Calculated properties

Compound, Space group, Case, Functional, Remark, Result, measured
Zr2ScAg, P4mm, -, hybrid DFT (HSE06), -, electronic density of states near the Fermi level (within about 0.2 eV) 1.123 states/eV per atom; mean carrier speed at the Fermi energy 2.480 10⁵ m/s, -
Ca2BN2Cl, R-3m, -, DFT-PBEsol, -, computed minimum direct energy gap 3.435 eV, "Ca2BN2Cl (Pnma): band gap = 3.99 eV (powder, diffuse reflectance)"
Mg2ZnCaO4, Pmm2, -, DFT-PBEsol, doubtful: two programs disagree under PBEsol, static k value 36.8, -
HfZrTi2Ta4Ge4, Amm2, at 4 GPa, hybrid DFT (HSE06), -, computed energy gap 0.00 eV, -
MoTiSi2C4, P3m1, at a pressure of 12 GPa, DFT-PBEsol, -, cell volume per atom 11.0 A^3/atom, -
ordered In0.5Al0.5Ge, P4/mmm, -, optB88-vdW, -, formation energy per atom 0.17 eV per atom, -
AlZn2Au3, Cmmm, at a pressure of 5 GPa, DFT-PBEsol, -, electronic density of states near the Fermi level (within about 0.2 eV) 0.208 states/eV per atom, -
PbZnSn2Sb4, I-4, at 4.5 GPa, hybrid DFT (HSE06), -, computed energy gap 0.00 eV, -
Ga2Mg2CaN4, Cm, -, hybrid DFT (HSE06), -, computed energy gap 2.86 eV, -
VNi2Si3, P-4m2, -, DFT (r2SCAN), -, lattice parameter a 3.785 Å; cell length c 5.533 Å; crystal density 5.292 g cm⁻³; mean nearest-neighbour distance 2.337 Å; mean nearest-neighbour (NN) distance of nickel for a coordination number of 8 2.344 Å, -
Zn2Fe, Cmcm, -, PBEsol+SOC, -, computed energy gap 0.00 eV, -
GaKTe2, I-42d, -, r2SCAN0, -, computed minimum direct energy gap 3.122 eV, -
Ag2Sc3Mg, P4/mmm, -, PET-MAD-S 1.6 (machine-learned potential), -, cell volume per atom 21.0 A^3/atom, -
SrPtO3, Cmcm, -, DFT-PBEsol, without LO-TO splitting, ω_max(Γ) 622 1/cm, -
RuW4, I4/mmm, -, PBEsol+DMFT, -, largest lasting magnetic moment of any d shell in the paramagnetic regime 0.262 μ_B; maximum equal-time d-shell moment 1.554 μ_B; mass enhancement factor 1.124, -
ordered Ga0.8Al0.2Sb, I-4, -, optB86b-vdW, -, computed energy gap 0.21 eV, "Ga0.8Al0.2Sb (alloy, F-43m): band gap = 0.94 eV (300 K, cast ingot, p-type 8.6e17 to 2.8e18 cm-3, optical)"